Calculated properties

Compound	Space group	Case	Method	Remark	Result	expt.
Nb3WFe2	P4/mmm	AFM, alternating (100) planes	r2SCAN meta-GGA	-	electronic density of states near the Fermi level (within about 0.4 eV) 0.910 states/eV per atom; maximum local spin moment 1.842 μB; relative energy vs. the run started from ferromagnetic order 73.17 meV per Fe atom	-
Sr3Bi2 (tristrontium dibismuthide)	P-3m1	-	DFT-LDA	doubtful: the gap is so narrow that the bands may be crossed or inverted	computed band gap 0.13 eV	-
CaCo2Si2	I4/mmm	-	PET-OMat-S (machine-learned potential)	-	B0 110 GPa	-
BaSr2Lu2O6	I4/mmm	on the lattice of BaSr2Sc2O6	HSE06 hybrid DFT	doubtful	hole effective mass (harmonic mean over directions) 1.437 m₀	-
BiSb3SeTe5	-	sheet	r2SCAN meta-GGA	doubtful	ionization potential (IP) 5.20 eV	-
Co2Ag	I4/mmm	-	DFT (PBEsol)	-	net spin moment 1.07 μB/atom	-
CsGaSe3	Cc	-	DFT-LDA	-	computed band gap 1.67 eV	CsGaSe3 (P21/c): optical gap = 2.17 eV (at an unstated temperature, by diffuse reflectance, on a powder)
δ-Pd2Al3	P-3m1	+3.38% shear deformation between [0001] and [11-20]	HSE06 hybrid DFT	-	electronic density of states near the Fermi level (within about 0.2 eV) 0.197 states/eV per atom	-
C10H8Br2Cl2N2Pt	P-1	-	N12-SX	-	computed direct band gap 3.089 eV	-
In3Sb2As	I4/mmm	uniaxial ε_[110] = +1.6%, ε⊥ = 0	AM05	-	electronic density of states near the Fermi level (within about 0.2 eV) 0.592 states/eV per atom	-
Au6Si2O7	P2/c	-	rMGGAC	-	electronic density of states near the Fermi level (within about 0.4 eV) 0.146 states/eV per atom	-
HfZrTi2Se8	-	sheet, -0.5% uniaxial strain in its plane, at right angles to a shortest lattice vector	HSE06 hybrid DFT	-	computed band gap 0.57 eV	-